DFT results

Calculations on VRh<sub>2</sub>Ir in Amm2 with r²SCAN yield an enthalpy of formation of -0.47 eV atom⁻¹.
Calculations on Sr3RuN3 in P63/m with r²SCAN yield an enthalpy of formation of -0.72 eV atom⁻¹.
Calculations on NaAuSnTe<sub>2</sub> in P2/c with r2SCAN+rVV10 yield an enthalpy of formation of -0.43 eV atom⁻¹.
With r2SCAN+rVV10, we obtain for C<sub>13</sub>H<sub>12</sub>N<sub>4</sub>O<sub>2</sub>S<sub>2</sub> in P-1 an enthalpy of formation of -0.04 eV atom⁻¹.
With r²SCAN, we obtain for Ho<sub>3</sub>Ni<sub>6</sub>Ga<sub>2</sub> in Im-3m an enthalpy of formation of -0.57 eV atom⁻¹.
Calculations on Rb<sub>4</sub>AuI<sub>2</sub>Br in P2/m with r2SCAN+rVV10 yield an enthalpy of formation of -1.38 eV atom⁻¹.
Experiment gives SiSe2 (Ibam) a formation enthalpy of -180 kJ/mol (298 K, thermochemical tables). With r2SCAN+rVV10, we obtain for silicon(IV) selenide in Cmc2<sub>1</sub> an enthalpy of formation of -0.45 eV atom⁻¹.
With r2SCAN+U, we obtain for CuCdGe<sub>2</sub>O<sub>6</sub> in C2/c an enthalpy of formation of -1.57 eV atom⁻¹.
With r2SCAN+rVV10, we obtain for dipotassium tetrabromozincate in P2<sub>1</sub> an enthalpy of formation of -1.60 eV atom⁻¹.
With r2SCAN+U, we obtain for potassium cobalt formate in C2/c an enthalpy of formation of -1.22 eV atom⁻¹.
Calculations on Li<sub>3</sub>Sc<sub>2</sub>PuS<sub>6</sub> in C2/m with r²SCAN yield an enthalpy of formation of -1.97 eV atom⁻¹.
With r2SCAN+U, we obtain for SrMg30MnO32 in P4/mmm an enthalpy of formation of -2.97 eV atom⁻¹.
Calculations on Y<sub>3</sub>Ru<sub>2</sub>Zn in P4/mmm with r²SCAN yield an enthalpy of formation of -0.37 eV atom⁻¹.
In experiments on NiF2 (rutile, P42/mnm), the formation enthalpy is -157 kcal/mol, or -2.269 eV/atom (298 K). Calculations on PdF2-type NiF2 in Pa-3 with r2SCAN+U yield an enthalpy of formation of -2.27 eV atom⁻¹.
With r2SCAN+U, we obtain for Li<sub>2</sub>NpO<sub>3</sub> in Cmmm an enthalpy of formation of -2.82 eV atom⁻¹.
Calculations on CaLaIrGe2 in C2/m with r²SCAN yield an enthalpy of formation of -0.82 eV atom⁻¹.
Calculations on SrMg<sub>2</sub>In<sub>4</sub>Al in R-3m with r²SCAN yield an enthalpy of formation of -0.18 eV atom⁻¹.
With r²SCAN, we obtain for Ca<sub>2</sub>Co<sub>3</sub>As<sub>4</sub> in P-4m2 an enthalpy of formation of -0.61 eV atom⁻¹.
With r2SCAN+rVV10, we obtain for C<sub>3</sub>H<sub>10</sub>ClN<sub>3</sub>S in P-1 an enthalpy of formation of -0.31 eV atom⁻¹.
Calculations on La2RhSn8 in P4/mmm with r²SCAN yield an enthalpy of formation of -0.49 eV atom⁻¹.
Calculations on Rb<sub>2</sub>Ag<sub>2</sub>PuTe<sub>4</sub> in C2/m with r2SCAN+rVV10 yield an enthalpy of formation of -0.95 eV atom⁻¹.
With r²SCAN, we obtain for EuRhIn<sub>2</sub> in Cmcm an enthalpy of formation of -0.66 eV atom⁻¹.
Calculations on CsZnCmS3 in Cmcm with r2SCAN+rVV10 yield an enthalpy of formation of -1.71 eV atom⁻¹.
With r²SCAN, we obtain for ScIr<sub>3</sub>Al<sub>2</sub> in P4/mmm an enthalpy of formation of -1.04 eV atom⁻¹.